DFT results

tetragonal PbVO3, +0.8% (110) biaxial strain | PET-OMat-S (machine-learned potential) | volume per atom 15 Å3/atom [measured: unstrained PbVO3 (P4mm): volume 13.45 Å³/atom (90 K, diffraction)]
rock-salt TiN (space group Fm-3m), +3% uniaxial strain along [001] | LDA | volume per atom 9 Å3/atom [measured: unstrained TiN (Fm-3m): volume 9.51 Å³/atom (diffraction)]
Mg2YPO2 (space group I4/mmm) | SevenNet-l3i5 (machine-learned potential) | formation energy from the elements -2.2 eV per atom
W2PtAl5 (space group #123) | PET-OMat-S (machine-learned potential) | bulk modulus B 155 GPa
ZrTiO4 (space group #113) | PBEsol (remark: doubtful) | electron effective mass 3.44 m₀
Hf2Co12P7 (space group #174), AFM stacking of FM (0001) layers | PBEsol | density of states within about 0.4 eV of the Fermi energy 0.752 states/eV per atom | spin polarization near the Fermi level -14.04 % | largest on-site spin moment 0.612 μ_B | ΔE vs. the FM-initialized calculation 0.00 meV per Co atom
trigonal Se, +1.5% uniaxial strain parallel to [11-20] | HSE06@PBE | calculated energy gap 1.1 eV [measured: unstrained Se (P3121): band gap 1.8 eV (298 K)]
Cu2InAlO4 (space group #164) | r²SCAN+D3(BJ) (remark: without LO-TO splitting) | highest Γ-point phonon frequency 772 cm-1
Fe3PdPtNi (space group P4mm) | PBEsol (remark: not the ground state) | volume per atom 13 Å3/atom
HgZnTe2 (space group #160) | PET-OMAD-S (machine-learned potential) (remark: without LO-TO splitting) | highest Γ-point phonon frequency 174 cm-1
Pt2AgCu5 (space group #65), +0.75% (010) biaxial strain | SevenNet-l3i5 (machine-learned potential) | strain-induced change in total energy 0.764 meV per atom | average in-plane stress (tensile positive) 1.172 GPa
La2Si2O7 (space group #227), -1.6% uniaxial strain parallel to [001] | PBE | lowest optical phonon frequency at Γ (imaginary shown as negative) 39.21 cm-1
HfTiSi2 (space group #11) | optB88-vdW | density of states within about 0.2 eV of the Fermi energy 0.286 states/eV per atom
Cr3CoAs4 (space group P2/m) | PBEsol | ⟨d⟩ from the Co site to its 8 NNs 2.479 angstrom
L12 AlFe3 (space group Pm-3m) | r2SCAN | net magnetization 1.8 μB per atom [measured: AlFe3 (Fm-3m): saturation moment per atom 1.3 μB]
GeSi2N4 (space group Pm), -0.8% uniaxial strain along [001] | SevenNet-0+D3(BJ) (machine-learned potential) | strain-induced change in total energy 0.545 meV per atom | σ_uniaxial (tensile > 0) -1.965 GPa